B4N2AsP (space group #6), pressurized to 3 GPa / hybrid DFT (HSE06) / volume 8.8 Å³/atom
Hf3NbC2N2 (space group #187) / DFT (LDA) / volume 11.4 Å³/atom
Ba6PtAg (space group #38) / DFT-PBEsol / volume 43.5 Å³/atom
BeO (space group P63/m) / DFT (r2SCAN) / volume 8.1 Å³/atom; vs measured: BeO (P63mc): volume 6.90 Å³/atom (diffraction)
wolframite-type NiMoO4 (space group #13), (001)-plane biaxial strain: -1% / hybrid DFT (HSE06) (remark: not the ground state) / volume 10.4 Å³/atom
K3Ag3Bi2 (space group R-3m) / DFT (r2SCAN) / volume 32.1 Å³/atom
GaS (space group R-3m) / r2SCAN+D3(BJ) / volume 21.6 Å³/atom; vs measured: GaS (P63/mmc): volume 21.57 Å³/atom (diffraction)
L21 Co2FeSi, (001)-plane biaxial strain: +2.25% / hybrid DFT (HSE06) / volume 11.3 Å³/atom
NiPt2B3 (space group C2/m) / HISS / volume 10.4 Å³/atom
Cu2In (space group Fd-3m) / DFT-PBEsol / volume 14.4 Å³/atom
IrZnCuGa (space group F-43m) / HSEsol+SOC / volume 13.2 Å³/atom
SnS2 (space group #166), (0001)-plane biaxial strain: -0.8% / PET-MAD-S 1.6+D3(BJ) (machine-learned potential) / volume 22.7 Å³/atom
NaAlSe2 (space group C2/c), -1.6% biaxial strain in the (001) plane / DFT (r2SCAN) / volume 24.5 Å³/atom
Zr2N (space group #164) / DFT-PBEsol / volume 16.0 Å³/atom
Ba3SiO5 (space group P-43m) / MACE-MPA-0 (machine-learned potential) / volume 19.1 Å³/atom; vs measured: Ba3SiO5 (I4/mcm): volume 16.62 Å³/atom (diffraction)
HfZrPt2Ga4 (space group Amm2), at 8 GPa / DFT (r2SCAN) / volume 15.9 Å³/atom